Calculated properties

hexagonal MoB2 (molybdenum diboride) [P63/mmc] by PBEsol => formation energy -0.49 eV/atom [observed: MoB2 (hexagonal, P6/mmm): formation enthalpy = -96.2 kJ/mol, or -0.332 eV/atom (298 K)]
tetragonal Al2O2Se [I4/mmm] by RPBE => formation energy -1.63 eV/atom
hexagonal La2Sn [P63/mmc] by r2SCAN => formation energy -0.69 eV/atom
rhombohedral KSbO2 [R-3m] by SevenNet-0 (machine-learned potential) => formation energy -1.27 eV/atom
hexagonal La2Si3O9 [P63/m] by MACE-MPA-0+D3(BJ) (machine-learned potential) => formation energy -3.33 eV/atom
hexagonal NbSiC2 [P63mc] by r2SCAN+rVV10+SOC => formation energy 0.04 eV/atom
MgS [F-43m] by PBEsol => formation energy -1.41 eV/atom [observed: MgS (Fm-3m): formation enthalpy = -345 kJ/mol (298 K, thermochemical tables)]
tetragonal CuGa5S8 [P-42m] by PBEsol => formation energy -0.67 eV/atom
monoclinic LiCoTi2F11 [C2/m] by PBE+U => formation energy -3.37 eV/atom
trigonal ordered Cd0.5Hg0.5Se [P3m1] by PET-OMat-S (machine-learned potential) => formation energy -0.41 eV/atom
orthorhombic ordered PbS0.25Se0.75 [Pmm2] by SCAN (remark: doubtful: it includes the strain energy of another functional's geometry) => formation energy -0.60 eV/atom
trigonal In2As4N3Sb3 [P3m1] by rVV10 => formation energy 0.40 eV/atom